GGA-PBEsol run on cubic scandium(III) nitride finished: Hill-averaged Poisson ratio = 0.189, polycrystalline longitudinal sound velocity = 10.02 km/s, transverse wave speed c_T in a polycrystalline solid = 6.202 km/s, elastic-constant Debye temperature T_D = 912.2 K; vs experimental value: Debye temperature 721 K
PW91 run on antifluorite disodium selenide (space group Fm-3m) finished: Hill-averaged Poisson ratio = 0.236, polycrystalline longitudinal sound velocity = 4.160 km/s, transverse wave speed c_T in a polycrystalline solid = 2.446 km/s, elastic-constant Debye temperature T_D = 269.0 K
r2SCAN meta-GGA run on perovskite-type YRh3B finished: Hill-averaged Poisson ratio = 0.297, polycrystalline longitudinal sound velocity = 5.889 km/s, transverse wave speed c_T in a polycrystalline solid = 3.167 km/s, elastic-constant Debye temperature T_D = 430.5 K
GGA-PBEsol run on Au2Pb (space group Fd-3m) finished: Hill-averaged Poisson ratio = 0.395, polycrystalline longitudinal sound velocity = 2.943 km/s, transverse wave speed c_T in a polycrystalline solid = 1.226 km/s, elastic-constant Debye temperature T_D = 149.8 K; vs experimental value: Au2Pb (Pbcn): Debye temperature 140 K (from the low-temperature heat capacity, on a single crystal)